Computed values

mBEEF predicts that ordered Mg0.25Cd0.5Hg0.25S (space group I-42m) (under biaxial strain of +1% in the (001) plane) has a cell volume per atom of 25.2 A^3/atom.

HSE06 hybrid DFT predicts that intermetallic LaZn3Al (space group I4mm) has a heat of formation of -0.41 eV atom⁻¹.

r²SCAN+rVV10 gives intermetallic Cd2GaAl2 (space group P2/m) (remark: doubtful: it includes the strain energy of another functional's geometry) a heat of formation of 0.21 eV atom⁻¹.

DFT (PBEsol) predicts that the rubidium iron ruthenium oxide Rb2FeRuO6 (space group R3m) has a compression modulus of 66 GPa.

CHGNet 0.3.0 (machine-learned potential) gives B2 iron monosilicide ((110) in-plane biaxial strain of +2%, no out-of-plane cell relaxation) an energy difference ΔE with respect to the unstrained lattice of 11.21 meV/atom and a mean biaxial stress (tension positive) of 7.835 GPa.

TPSS predicts that the zirconium gallium antimonide Zr2GaSb3 (space group P-4m2) (strained +1.2% in shear between [100] and [001]) has a computed energy gap of 0.00 eV.

r2SCAN meta-GGA predicts that intermetallic Sr2IrGa (space group R3m) has a D(E) averaged from about 0.2 eV below to about 0.2 eV above EF of 0.656 states/eV per atom, an isotropically averaged Drude plasma energy of 3.327 eV, an in-plane Drude plasma frequency of 3.612 eV, a c-axis Drude plasma frequency of 2.664 eV, an orientationally averaged ρλ figure of merit of 22.65 10⁻¹⁶ Ω m² and a resistivity–mean free path product in the basal plane of 20.15 10⁻¹⁶ Ω m².

DFT (PBEsol) gives BiLu2AsO8 (space group C2) (under biaxial strain of -1.2% in the (001) plane) a lowest zone-centre optic mode frequency (negative when imaginary) of 81.95 1/cm, a direction-averaged optical dielectric constant of 5.300 and a n_avg (long-wavelength limit, mean over directions) of 2.302.

rMS-RPBEl predicts that AgCuAu2Ba4As4 (space group Imm2) has a D(E) averaged from about 0.4 eV below to about 0.4 eV above EF of 0.140 states/eV per atom.

rSCAN gives intermetallic Ti2Ga (space group Immm) a D(E) averaged from about 0.2 eV below to about 0.2 eV above EF of 0.607 states/eV per atom and a mean magnitude of the group velocity on the Fermi surface of 2.924 10⁵ m/s.

mBEEF predicts that the sodium lithium gold iodide NaLi2AuI4 (space group I-42m) has a heat of formation of -1.11 eV atom⁻¹.

PET-MAD-S 1.6+D3(BJ) (machine-learned potential) predicts that the molybdenum bromide MoBr6 (space group P-31m) (remark: without LO-TO splitting) has a highest Γ-point phonon frequency of 244 1/cm.

Vashishta (force field) gives silicon carbide (SiC) (space group P3m1) (-3% axial strain in the [11-20] direction) (remark: without LO-TO splitting) a highest Γ-point phonon frequency of 1041 1/cm. In the lab, unstrained SiC (3-layer polytype, F-43m) shows a highest zone-centre phonon of 795 cm⁻¹ (Raman).

AM05 gives the palladium nickel germanide PdNi2Ge4 (space group R-3m) a D(E) averaged from about 0.2 eV below to about 0.2 eV above EF of 0.346 states/eV per atom.

r²SCAN+D4 gives BaLaGa4 (space group P6/mmm) a D(E) averaged from about 0.2 eV below to about 0.2 eV above EF of 0.415 states/eV per atom.

MS0 predicts that Ag2CaGeS4 (space group I222) has an electron band mass of 0.30 m_0.